DFT results

DyTiO3Cl (space group C2/m)
functional: HSE06
remark: 4f levels left out
calculated min. direct gap: 4.97 eV

sanmartinite (zinc tungstate)
functional: HSE06
calculated min. direct gap: 4.56 eV
volumetric mass density: 7.85 g/cm3
energy relative to the most stable decomposition products: 15 meV/atom
expt.: density 7.872 g/cm³ (sanmartinite (wolframite type), 298 K, X-ray density, X-ray diffraction)

orthorhombic PbCd₂O₄ (space group #74)
functional: HSE06
calculated min. direct gap: 1.20 eV
calculated energy gap including spin-orbit interaction: 1.22 eV
volumetric mass density: 7.98 g/cm3
energy relative to the most stable decomposition products: -24 meV/atom
expt.: PbCd2O4 (amorphous): optical gap 1.8 eV

tetragonal Ca₄ZnO₅ (space group #79)
functional: HSE06
calculated min. direct gap: 4.92 eV
volumetric mass density: 3.89 g/cm3
energy relative to the most stable decomposition products: 64 meV/atom

monoclinic RbPd₃O₆ (space group #12)
functional: HSE06
calculated min. direct gap: 1.98 eV
calculated energy gap including spin-orbit interaction: 1.89 eV

tetragonal ordered BeTe₀.₇₅Se₀.₂₅ (space group #121)
functional: HSE06
calculated min. direct gap: 2.73 eV
volumetric mass density: 4.94 g/cm3
energy relative to the most stable decomposition products: 22 meV/atom

LaCuO2 (space group P3m1)
functional: r2SCAN
calculated min. direct gap: 1.37 eV

trigonal Al₂CS (space group #164)
functional: HSE06
calculated min. direct gap: 4.04 eV

monoclinic lead sesquioxide (space group #14)
functional: HSE06
calculated min. direct gap: 2.17 eV

Tl2Cu2ZrTe4 (space group C222)
functional: HSE06
calculated min. direct gap: 1.59 eV

elpasolite K₂LiAlF₆
functional: HSE06
calculated min. direct gap: 10.36 eV

monoclinic Pb₃TiO₅ (space group #4)
functional: HSE06
calculated min. direct gap: 3.82 eV
calculated energy gap including spin-orbit interaction: 3.44 eV
volumetric mass density: 7.33 g/cm3
energy relative to the most stable decomposition products: 19 meV/atom

Mg6Se5S (space group C2/m)
functional: HSE06
calculated min. direct gap: 2.88 eV

calcite-type indium orthoborate
functional: HSE06
calculated min. direct gap: 5.28 eV

Ruddlesden-Popper Ca₃Ti₂O₇
functional: HSEsol
calculated min. direct gap: 4.11 eV
volumetric mass density: 3.93 g/cm3
energy relative to the most stable decomposition products: 7 meV/atom
expt.: band gap 3.94 eV (single crystal, 300 K, optical absorption), density 3.75 g/cm³ (annealed at 1200 C)

triclinic Hg₃GeO₄ (space group #1)
functional: r²SCANh
calculated min. direct gap: 3.59 eV
calculated energy gap including spin-orbit interaction: 3.10 eV
volumetric mass density: 8.19 g/cm3
energy relative to the most stable decomposition products: 42 meV/atom